DFT results

tantala [Cmmm], under biaxial strain of +2.4% in the (010) plane, other dimensions fixed by WC => computed minimum direct band gap 2.290 eV [measured: unstrained Ta2O5 (Amm2): band gap 4.0 eV (powder, diffuse reflectance)]
indium aluminum selenide InAlSe$_{2}$ [C2/c] by r²SCAN (remark: without LO-TO splitting) => ω$_{max}$(Γ) 424 cm-1
LaCo$_{2}$Ga$_{2}$ intermetallic [I4/mmm] by HSE06 => formation energy from the elements -0.2 eV/atom
barium calcium arsenide BaCa$_{2}$As$_{2}$ [P-3m1] by PET-OMAD-S (machine-learned potential) => mean atomic volume 32 Å³ per atom
RhIr$_{2}$Al$_{4}$ intermetallic [R-3m] by PBEsol => elastic tensor component C$_{33}$ 289.4 GPa, elastic tensor component C$_{44}$ 67.81 GPa, Poisson's ratio ν$_{H}$ in the Hill approximation 0.312, speed of sound (longitudinal, polycrystalline) 5.561 km s⁻¹, aggregate shear-wave velocity V$_{S}$ 2.904 km s⁻¹, θ$_{D}$ from the mean sound velocity 395.0 K
Al$_{2}$TeSe$_{4}$ [I4/m] by TASK => computed energy gap 2.1 eV
Ti$_{2}$Zn$_{2}$Sn intermetallic [Cmmm] by PBEsol => formation energy from the elements -0.3 eV/atom
Ga$_{2}$PAs [P3m1], biaxial ε$_{∥}$ = -0.5%, (0001) plane by GFN1-xTB (tight binding) => elastic strain energy 0.523 meV per atom, avg. in-plane stress (+ = tension) -0.738 GPa
GaAlN2 [Pmmn], +4.5% shear strain between [010] and [001] by HSE06 => computed minimum direct band gap 3.553 eV
BiSb$_{3}$Si$_{2}$O$_{10}$ [P1] by GW (G₀W₀@PBEsol) => computed energy gap 3.8 eV
NbVMo2Se8 [Pmm2] by rVV10 => mean atomic volume 22 Å³ per atom
TaCu [P4/nmm] by MS-PBEl => average DOS within approximately ±0.2 eV of the Fermi level 0.886 states/eV per atom, mean carrier speed at the Fermi energy 3.285 10⁵ m/s
calcium magnesium copper arsenide Ca$_{3}$Mg$_{2}$Cu$_{2}$As$_{4}$ [P-3m1] by LDA => computed energy gap 0.3 eV
NiAu$_{4}$Ag intermetallic [P4/mmm], strained +4.5% in shear between [100] and [001] by PBEsol => computed energy gap 0.0 eV
lutetium aluminum tungsten oxide LuAlWO$_{6}$ [P312] by PBEsol => birefringence Δn (n$_{e}$ − n$_{o}$) -0.096
molybdenum germanide MoGe [P4/nmm] by LDA => average DOS within approximately ±0.2 eV of the Fermi level 0.312 states/eV per atom, mean carrier speed at the Fermi energy 4.583 10⁵ m/s